{"formula": "orthorhombic HfSn3S8", "sg": "Cmmm", "case": "at 1.5 gigapascals", "xc": "optB88-vdW", "density of states within about 0.4 eV of the Fermi level [states/eV per atom]": 0.480}
{"formula": "Pd2RuNiGe2", "sg": "P-6m2", "case": "at 7.5 GPa", "xc": "GGA-PBEsol", "lattice constant a [Å]": 4.137, "lattice constant c [Å]": 5.343, "density [g/cm³]": 10.86, "mean distance to the nearest neighbour [Å]": 2.461, "shortest distance from Ni to its first shell of neighbours [Å]": 2.389, "longest distance from Ni to its first shell of neighbours [Å]": 2.721}
{"formula": "orthorhombic MgSnO2I2", "sg": "Pmm2", "xc": "PBE+D3(BJ)", "formation energy [eV/atom]": -1.5}
{"formula": "monoclinic Ag3Au3Sn2", "sg": "Pm", "xc": "SevenNet-0 (machine-learned potential)", "bulk modulus [GPa]": 72}
{"formula": "rhombohedral Fe2Ag4GaSi", "sg": "R-3m", "xc": "LDA", "remark": "doubtful: it includes the strain energy of another functional's geometry", "formation energy [eV/atom]": 0.4}
{"formula": "orthorhombic WC", "sg": "Cmcm", "xc": "GGA-PBE", "density of states within about 0.2 eV of the Fermi level [states/eV per atom]": 0.420, "mean Fermi velocity [10⁵ m/s]": 7.200}
{"formula": "monoclinic InS", "sg": "C2/m", "case": "under biaxial strain of +0.5% in the (001) plane", "xc": "r2SCAN+rVV10", "remark": "without LO-TO splitting", "highest zone-center phonon frequency [cm-1]": 300, "measured": "unstrained InS (Pnnm): highest zone-centre phonon = 317.6 cm⁻¹ (single crystal, 300 K, Raman scattering)"}
{"formula": "cubic Ni3Si", "sg": "Pm-3m", "case": "at 10 gigapascals", "xc": "r²SCAN", "mean Fermi velocity [10⁵ m/s]": 1.772}
{"formula": "orthorhombic In4O4SSe", "sg": "Pmmm", "case": "under biaxial strain of -1% in the (001) plane", "xc": "GGA-PBE", "theoretical band gap [eV]": 0.0}
{"formula": "monoclinic MnSSe", "sg": "P2/m", "xc": "LDA", "remark": "doubtful: it includes the strain energy of another functional's geometry", "formation energy [eV/atom]": -0.5}
{"formula": "Ca3Mg", "sg": "Fm-3m", "xc": "rSCAN", "theoretical band gap [eV]": 0.0}
{"formula": "orthorhombic LiSi2C4", "sg": "Amm2", "xc": "GGA-PBE", "formation energy [eV/atom]": 0.4}
{"formula": "LiFeO2", "sg": "P63mc", "case": "+1.5% biaxial strain in the (0001) plane", "xc": "GGA-PBE", "remark": "not the ground state; doubtful", "density of states within about 0.2 eV of the Fermi level [states/eV per atom]": 0.525}
{"formula": "monoclinic AlIn2Ga3As6", "sg": "Cm", "case": "under +2.4% shear between [001] and [010]", "xc": "MACE-MPA-0 (machine-learned potential)", "energy relative to the unstrained cell [meV/atom]": 1.424, "shear stress [GPa]": 0.741}
{"formula": "Sn2FeNbO6", "sg": "P4/mmm", "case": "at 3 GPa", "xc": "GGA-PBEsol", "theoretical band gap [eV]": 0.0}
{"formula": "orthorhombic SnPbSeTe", "sg": "Pmn2_1", "xc": "rev-vdW-DF2", "longest distance from Sn to its first shell of neighbours [Å]": 2.870}
{"formula": "Mo3Ag", "sg": "P2/m", "case": "+1.5% uniaxial strain along [100]", "xc": "RPBE", "volume [Å³/atom]": 17}
{"formula": "tetragonal Sr2PbTi3O9", "sg": "P4/mmm", "case": "at 8 gigapascals", "xc": "LDA", "theoretical band gap [eV]": 1.8}
{"formula": "NiCdO4", "sg": "Amm2", "case": "at 15 GPa", "xc": "PBE+D3(BJ)", "lattice constant a [Å]": 3.648, "lattice constant b [Å]": 2.940, "density [g/cm³]": 6.605, "mean distance to the nearest neighbour [Å]": 1.920, "shortest distance from O to its first shell of neighbours [Å]": 1.873, "longest distance from O to its first shell of neighbours [Å]": 2.463}
{"formula": "Sr2TiRuO6", "sg": "P4/mmm", "case": "+1.2% biaxial strain in the (100) plane", "xc": "GGA-PBEsol", "remark": "doubtful", "energy relative to the unstrained cell [meV/atom]": 3.305, "mean in-plane stress, positive in tension [GPa]": 3.901}
{"formula": "AgP2BiSe6", "case": "2D slab, in-plane strain: -1.5%, biaxial", "xc": "PET-MAD-S 1.6 (machine-learned potential)", "energy relative to the unstrained cell [meV/atom]": 2.923, "mean in-plane stress, positive in tension [N/m]": -0.792}
{"formula": "KLaHfNbO6", "sg": "F-43m", "case": "at 1.5 GPa", "xc": "GGA-PBEsol", "volume [Å³/atom]": 13}
{"formula": "trigonal NbSiC2", "sg": "P3m1", "xc": "GGA-PBEsol", "density [g/cm³]": 4.957, "mean distance to the nearest neighbour [Å]": 1.960, "lattice constant a [Å]": 3.207, "lattice constant c [Å]": 10.90, "mean distance from the Nb site to its 4 nearest neighbours [Å]": 2.064}
{"formula": "eta-Cu2In", "sg": "P63/mmc", "xc": "LDA", "density of states within about 0.2 eV of the Fermi level [states/eV per atom]": 0.207}
{"formula": "trigonal In5AlN6", "sg": "P3m1", "case": "under biaxial strain of +1.5% in the (0001) plane", "xc": "GGA-PBE", "energy relative to the unstrained cell [meV/atom]": 4.745, "mean in-plane stress, positive in tension [GPa]": 3.557}
{"formula": "T2-MgAl2C2", "sg": "P-3m1", "case": "under biaxial strain of -1.2% in the (0001) plane", "xc": "GGA-PBEsol", "mean electron effective mass [m_e]": 0.35}
{"formula": "rhombohedral InBAsSb", "sg": "R3m", "xc": "PET-MAD-S 1.6 (machine-learned potential)", "remark": "without LO-TO splitting", "highest zone-center phonon frequency [cm-1]": 613}
{"formula": "Sr2SbF", "sg": "P4/mmm", "xc": "SevenNet-0 (machine-learned potential)", "formation energy [eV/atom]": -2.0}
{"formula": "Ga2AlAs3", "sg": "P3m1", "case": "on the lattice of Ga2AlP3", "xc": "r²SCAN", "theoretical smallest direct gap [eV]": 2.159}
{"formula": "CdI2", "case": "2D slab, in-plane strain: -3%, biaxial", "xc": "PBEsol+D3", "ionization energy [eV]": 5.8}
{"formula": "rhombohedral NaBiTi2O6", "sg": "R3", "xc": "GGA-PBEsol", "hole mass (harmonic mean over directions) [m_e]": 2.179}
{"formula": "Ti2CGe MAX phase", "case": "uniaxial [0001] strain of +2%", "xc": "SevenNet-l3i5 (machine-learned potential)", "volume [Å³/atom]": 14}